Calculated properties

When the manganese iridium cobalt germanide Mn$_2$IrCoGe$_2$ [P$\bar{6}$m2, no. 187] (+2% equibiaxial strain in (0001)) is calculated with PBE, the DOS near E$_F$ (about ±0.2 eV) is 0.715 states/eV per atom, the spin polarization near E$_F$ is -2.10 % and the highest spin moment of any atom is 2.744 Bohr magnetons.
When the hafnium niobium oxide Hf$_3$Nb$_2$O$_{10}$ [I4/mmm, no. 139] (+2.4% (001) biaxial strain, out-of-plane dimension fixed) is calculated with r2SCAN+rVV10 (remark: doubtful: the average over energy may be far from the value at the Fermi level itself, and can even change the other way), the DOS near E$_F$ (about ±0.4 eV) is 0.541 states/eV per atom.
When the lead titanium tin oxide Pb$_2$TiSnO$_6$ [Amm2, no. 38] ([001]–[010] shear strain: +2.25%) is calculated with PBE, the effective mass of electrons is 0.42 m_0.
As measured, ZnTe (P63mc) has a volume of 27.59 Å³/atom (diffraction). When wurtzite ZnTe [P6$_3$mc, no. 186] is calculated with r2SCAN, the cell volume per atom is 28 Å3/atom.